Computed values

Ca₂BaI₆ (P3̄1m) / PBEsol / volume 44.0 Å³/atom
InCuTeS (Cc) / SCAN0 (remark: doubtful: it includes the strain energy of another functional's geometry) / energy of mixing from CuInS2 and CuInTe2 in the I-42d structure 29.82 meV/atom
ZrTiV4Mo6 (C2/m) / optB88-vdW (remark: doubtful: it includes the strain energy of another functional's geometry) / energy of mixing from TiV2Mo3 and ZrV2Mo3 in the Cmmm structure 6.430 meV/atom
CdPtV₆ (Pm3̄) / PBEsol / volume 13.9 Å³/atom
RbBrF₂ (R3̄m), biaxial ε_∥ = -1.5%, (0001) plane / r²SCAN / lowest optical phonon at the zone centre (negative if imaginary) 70.00 cm⁻¹ / mean electronic relative permittivity 2.121 / long-wavelength refractive index (mean over directions) 1.456 / birefringence (extraordinary less ordinary index) 0.205
GeCu₂O₄ (C2/c) / r²SCAN / theoretical smallest direct gap 1.585 eV
hexagonal CdTe, at a pressure of 4 GPa / LDA (remark: without LO-TO splitting) / top optical phonon 173 cm-1; vs observed: CdTe (F-43m) at ambient pressure: highest zone-centre phonon 141 cm⁻¹ (Raman scattering)
AsP (P3̄m1), at a pressure of 6 GPa / LDA (remark: without LO-TO splitting) / top optical phonon 426 cm-1
Mo₂NbSi₆ (C222), biaxial ε_∥ = +1%, (001) plane / rMS-RPBEl / density of states within about 0.2 eV of the Fermi level 0.271 states/eV per atom
SrCu2Te2 (I4/mmm), -1.2% uniaxial strain along [100] / HSE06 (remark: without LO-TO splitting) / top optical phonon 139 cm-1
LiAgAlGaS4 (I-4) / vdW-DF2 / energy of formation -1.09 eV/atom
BiPO₄ (Cmcm) / MACE-MPA-0 (machine-learned potential) / energy of formation -2.14 eV/atom; vs observed: BiPO4 (monoclinic, P21/c): formation enthalpy -1173 kJ/mol